the wurtzite MnTe(11$\bar{2}$0) surface (P6$_3$mc, no. 186) (4.4 Å thick) was studied in LDA (remark: not the ground state), where its total magnetic moment per atom equals 2.50 Bohr magnetons per atom. SnPbSeTe (Pmm2, no. 25) was studied in HSE06, where its computed occupied-unoccupied gap equals 0.124 eV. Within r2SCAN, the (110) surface of Zr4N (Cmce) (5.6 Å film) is found to have a surface energy γ of 2.23 J/m2. The point defect $\mathrm{Cl_{S}}$ (next to 1 Ti) in Sn$_3$Ti$_2$S$_6$Se$_4$ (P$\bar{1}$, no. 2) (1 out of 12) was studied in r2SCAN+D3(BJ), where its D(E) averaged from about 0.4 eV below to about 0.4 eV above E$_F$ equals 0.127 states/eV per atom. In$_2$Se$_5$ (C2/m, no. 12) was studied in LDA, where its directional harmonic mean hole mass ⟨1/m$_h$*⟩⁻¹ equals 0.927 m_0. the Pd$_2$TeSe$_6$(11$\bar{2}$0) surface (P$\bar{3}$1m, no. 162) (13.4 Å thick) was studied in r2SCAN, where its ionization energy equals 5.17 eV. ZnPt$_2$Ni$_2$Sc (Imm2, no. 44) was studied in PBEsol+DMFT, where its largest paramagnetic-state d-shell local moment at long times equals 0.114 Bohr magnetons, its max. d-shell μ$_{inst}$ equals 1.007 Bohr magnetons and its quasiparticle mass enhancement equals 1.399. the Al$_3$AuLa$_3$Si$_2$(10$\bar{1}$0) surface (P$\bar{6}$2m, no. 189) (12.5 Å thick) was studied in r2SCAN, where its nearest-neighbor distance averaged over all atoms equals 2.778 Å, its slab thickness between the outermost nuclei equals 11.72 Å and its minimum nearest-neighbour distance equals 2.534 Å. Within PET-OMat-S (machine-learned potential), a neutral Mo vacancy in MoPt3Ni3 (P63/m) (28-atom cell, from the pure elements) is found to have an energy of formation of 2.26 eV. Within HSE06, the point defect $\mathrm{Si_{Ge}}$ in Pd$_6$Ge$_2$As (P31m, no. 157) (1 out of 12) is found to have a D(E) averaged from about 0.4 eV below to about 0.4 eV above E$_F$ of 0.189 states/eV per atom. CaRbCsCl$_4$ (I4mm, no. 107) was studied in r2SCAN, where its electron effective mass m* equals 0.45 m_0. Experimentally, MgBe2N2 (P-3m1) has a = 2.955, c = 5.088 Å (diffraction). Within HSE06, MgBe2N2 (P-3m1) is found to have a unit-cell parameter a of 2.931 Å, a lattice parameter c of 5.051 Å, a crystal density of 3.108 g/cm³, a nearest-neighbor distance averaged over all atoms of 1.846 Å and a minimum nearest-neighbour distance of 1.758 Å. The point defect $\mathrm{Sr_{Ti}}$ in lithium niobate-type TiMgO$_3$ (1 out of 8) was studied in HSE06 (remark: doubtful: it includes the strain energy of another functional's geometry), where its ΔE$_{sub}$ equals 7.89 eV. Zn$_3$Cd$_5$Se$_6$Te$_2$ (R3m, no. 160) was studied in HISS, where its computed widest gap in the density of states around E$_F$ equals 0.918 eV and its computed occupied-unoccupied gap equals 0.918 eV. NiNa$_2$KO$_2$ (I4/mmm, no. 139) was studied in r2SCAN, where its unit-cell parameter a equals 4.614 Å and its lattice parameter c equals 9.080 Å. Within PET-OMAD-S (machine-learned potential), a neutral In vacancy (site 1 of 5) in Mg3AgIn12 (P4/mmm) (32-atom cell, from the pure elements) is found to have an energy of formation of 0.38 eV. Within PBEsol, the TlHf$_2$C MAX phase(10$\bar{1}$0) surface (5.7 Å thick) is found to have a surface energy γ of 2.27 J/m2. Within HSE06, In$_2$CaGe$_2$ (P$\bar{3}$m1, no. 164) (remark: doubtful: it includes the strain energy of another functional's geometry) is found to have an E$_{form}$ of -0.30 eV/atom. AlIn$_3$As$_2$Sb$_2$ (Amm2, no. 38) was studied in PBEsol, where its computed occupied-unoccupied gap equals 0.000 eV. Within optB88-vdW, the neutral point defect $\mathrm{Ti_{Ru}}$ (next to 2 Al and 6 Ti) in AlRu$_6$Ti$_5$ (Immm, no. 71) (24-site supercell) is found to have a D(E) averaged from about 0.4 eV below to about 0.4 eV above E$_F$ of 0.553 states/eV per atom. The point defect $\mathrm{Ga_{In}}$ (site 2 of 3) in In$_5$Se$_6$ (C2/m, no. 12) (1 out of 15) was studied in r2SCAN+D3(BJ)-ATM, where its D(E) averaged from about 0.4 eV below to about 0.4 eV above E$_F$ equals 0.234 states/eV per atom. A neutral Lu-on-La antisite (site 2 of 2) in La2YLu3O9 (P3m1) (60-atom cell) was studied in HSE03, where its computed widest gap in the density of states around E$_F$ equals 4.683 eV and its computed occupied-unoccupied gap equals 4.683 eV. The neutral point defect $\mathrm{V_{At}}$ in CuSr$_2$O$_2$At (R$\bar{3}$m, no. 166) (42-site supercell) was studied in r2SCAN+rVV10, where its computed widest gap in the density of states around E$_F$ equals 1.908 eV and its computed occupied-unoccupied gap equals 0.232 eV. Within HSE06, the neutral point defect $\mathrm{V_{In}}$ in In$_2$Ag$_2$GeO$_6$ (C2/m, no. 12) (33-site supercell) (remark: doubtful: the k-mesh, or the interpolation on it, may be too coarse) is found to have a computed occupied-unoccupied gap of 0.042 eV.